scandium monogermanide (ScGe) [Fm-3m, no. 225] was studied in r²SCAN, where its enthalpy of formation equals -0.61 eV/atom. Experimentally, PbS (Fm-3m) has a formation enthalpy of -23.5 kcal/mol, or -0.51 eV/atom (298 K). lead sulfide (PbS) [Cmcm, no. 63] was studied in r2SCAN+rVV10, where its enthalpy of formation equals -0.65 eV/atom. Experiment gives WO3 (P4/nmm) a volume of 13.83 Å³/atom (diffraction). Experiment gives WO3 (P21/c) a formation enthalpy of -201.45 kcal/mol, or -2.1839 eV/atom (298 K, yellow form). tungsten trioxide (WO<sub>3</sub>) [P4/nmm, no. 129] (compare: elements) was studied in RPBE, where its V<sub>0</sub> (RPBE) equals 14.92 Å³/atom and its ΔE<sub>f</sub> (RPBE) equals -2.031 eV/atom. Within r2SCAN+U+rVV10, LiVSiO<sub>4</sub> [Cmcm, no. 63] is found to have a bulk modulus K of 162 GPa. Within r2SCAN+U, Rb3MnO3 [P21/c] is found to have an enthalpy of formation of -1.66 eV/atom. Within AMSET (on r2SCAN's bands), Cd<sub>2</sub>ZnS<sub>3</sub> [Cmc2<sub>1</sub>, no. 36] (light: lamp, lifetime: 1, gap: HSE06, bands: semilocal) is found to have an electron mobility in the cell of 254.7 cm2/V·s and a hole mobility μ<sub>p</sub> in the solar cell of 15.0 cm2/V·s. Ga<sub>4</sub>SnSb<sub>2</sub>Te [I-42m, no. 121] was studied in r2SCAN+rVV10, where its G equals 30 GPa and its Young's modulus equals 76 GPa. Within r2SCAN+DMFT at 600 K, paramagnetic, HfVO<sub>4</sub> [C2/m, no. 12] is found to have a largest single-axis instantaneous local moment from dynamical mean-field theory of 1.54 Bohr magnetons and a maximum persistent local moment μ<sub>loc</sub> (one Cartesian component, paramagnetic DMFT) of 1.00 Bohr magnetons. The (100) surface of NaIn8 [I4/mmm] was studied in r²SCAN, where its work function Φ equals 3.53 eV. When MnF2 (rutile, P42/mnm) is measured, the bulk modulus is 89.44 GPa (293 K, adiabatic, Hill average of single-crystal constants, pulse ultrasonic). α-PbO2-type manganese(II) fluoride was studied in r2SCAN+U, where its bulk modulus K equals 81 GPa. Within PBEsol+DMFT at 600 K with U = 6.6 eV, J = 0.7 eV and a fixed double counting, paramagnetic, ScFe<sub>6</sub>Ga<sub>6</sub> [Immm, no. 71] (u: 6.6, j: 0.7, double counting: fixed, bands: pbesol, kelvin: 600) is found to have a DMFT gap in the paramagnetic phase of 0.0 eV, a mass renormalisation factor within DMFT of 3.15, a γ<sub>DMFT</sub> per f.u. of 203.6 mJ/(mol K²), a maximum persistent local moment μ<sub>loc</sub> (one Cartesian component, paramagnetic DMFT) of 1.33 Bohr magnetons and a largest single-axis instantaneous local moment from dynamical mean-field theory of 2.08 Bohr magnetons. Within r²SCAN, Nb4FeP [P4/nbm] is found to have a max. atomic moment of 1.66 Bohr magnetons, a μ<sub>0M</sub> of 0.00 T, an absolute spin polarisation at the Fermi level of 0.00 % and a FM stabilisation energy against the most favourable competing order of -43 meV per magnetic atom.